Crystal; Space group; Case; Functional; Remark; Result; experiment
Ba2AlTaSe6; P4/mmm; -; PW91; -; average DOS within approximately ±0.2 eV of the Fermi level 0.221 states/eV per atom; -
ScGaN2; Imma, No. 74; -; DFT (PBEsol); -; "mass density 5.721 g/cc; average nearest-neighbor distance ⟨dNN⟩ 2.146 Å; unit-cell edge length a 6.210 Å; cell length b 8.676 Å; unit-cell edge length c 6.150 Å"; -
CuAu-I-type Ga2SbAs; -; (100) plane strained biaxially by +0.75%; r2SCAN meta-GGA; -; average volume per atom 26.0 Å³ per atom; -
zinc-blende cadmium sulphide; F-43m, No. 216; (001) plane strained biaxially by -1%; PET-OMat-S (machine-learned potential); -; "elastic strain energy 0.841 meV per atom; avg. in-plane stress (+ = tension) -0.516 GPa"; -
15R-zinc sulphide; R3m, No. 160; at 9 gigapascals; DFT (PBEsol); -; static relative permittivity 8.1; ZnS (cubic, F-43m) at ambient pressure: static permittivity = 8.32
SiGe; P21/m; +1.2% biaxial strain in the (001) plane; CHGNet 0.3.0 (machine-learned potential); -; lowest zone-centre optic mode frequency (negative when imaginary) 46.96 1/cm; -
CuFeI4; Cm, No. 8; -4.5% (001) biaxial strain, out-of-plane dimension fixed; rev-vdW-DF2; -; "average DOS within approximately ±0.2 eV of the Fermi level 1.062 states/eV per atom; spin polarization ratio near the Fermi energy -27.08 %; largest on-site spin moment 3.284 μ_B; elastic strain energy 27.25 meV per atom; avg. in-plane stress (+ = tension) -3.495 GPa"; -
h-boron nitride; -; -; rVV10; -; "unit-cell edge length a 2.519 Å; unit-cell edge length c 6.655 Å; mass density 2.253 g/cc; average nearest-neighbor distance ⟨dNN⟩ 1.454 Å; minimum distance from B to its nearest neighbors 1.454 Å; longest center-to-vertex distance in the B coordination polyhedron 1.454 Å"; a = 2.504, c = 6.666 Å (hexagonal (h-BN)), density = 2.3 g/cm³ (hexagonal, theoretical full density)
ruthenium(III) bromide (RuBr3); -; isolated sheet; DFT (PBEsol); -; "average nearest-neighbor distance ⟨dNN⟩ 2.476 Å; thickness t measured between outermost atomic centres 2.821 Å; unit-cell edge length a 6.261 Å; mean bond length between the Ru site and its 6 nearest neighbours 2.476 Å"; -
MgZnO2; P-4m2, No. 115; -; SevenNet-l3i5 (machine-learned potential); -; average volume per atom 12.3 Å³ per atom; -
Ir3Al4; C2/m; on the lattice of Ni3Al4; PBE+rVV10L; doubtful: a control may not isolate what it is meant to, or may not be quite as described; Fermi-level density of states 0.389 states/eV per atom; -
LaYSc2O6; P4/mmm; -; DFT (PBE); -; orientationally averaged effective hole mass (harmonic average) 0.714 m₀; -
Sc2ZnSnO6; P-6m2, No. 187; -; DFT (PBEsol); -; average volume per atom 12.0 Å³ per atom; -
Sn3Ge3N8; P-6; +1% uniaxial strain along [1-100]; PET-OMAD-S+D3(BJ) (machine-learned potential); -; average volume per atom 13.8 Å³ per atom; -
cubic germanium monosulfide; Fm-3m, No. 225; -; MACE-MPA-0 (machine-learned potential); -; average volume per atom 20.3 Å³ per atom; GeS (Pnma): volume = 20.54 Å³/atom (diffraction)
SrCaTi2O6; I-42m, No. 121; (001) plane strained biaxially by -1.5%; rigid-ion Morse (force field); -; "elastic strain energy 4.300 meV per atom; avg. in-plane stress (+ = tension) -3.981 GPa"; -
MgGeSSe; R3m, No. 160; -; DFT (PBEsol); without LO-TO splitting; highest Γ-point phonon frequency 261 1/cm; -
fluorite-type SnO2; Fm-3m; -; PBE+rVV10L; -; average volume per atom 11.3 Å³ per atom; SnO2 (P42/mnm): volume = 11.97 Å³/atom (diffraction)
SnGe; Pmma; -; DFT (PBE); doubtful; average DOS within approximately ±0.2 eV of the Fermi level 0.107 states/eV per atom; -
LaIn2; Imma, No. 74; -; r2SCAN meta-GGA; -; average DOS within approximately ±0.2 eV of the Fermi level 0.709 states/eV per atom; -
LiC; Immm; -1.5% uniaxial strain along [001]; PBE+D3(BJ); -; "elastic strain energy 0.711 meV per atom; uniaxial tensile stress (negative in compression) -1.308 GPa"; -
AlGe2TaO6; Fm-3m; at 4 GPa; PBE0@PBE; -; calculated VBM–CBM gap 3.80 eV; -
CsBaI3; Pm-3m, No. 221; lattice fixed to that of CsPbI3; SevenNet-0+D3(BJ) (machine-learned potential); -; "c11 59.21 GPa; c12 8.69 GPa; c44 -1.56 GPa"; -
Mo3Sb7; Im-3m; at 1 GPa; DFT (PBE); -; average volume per atom 22.4 Å³ per atom; -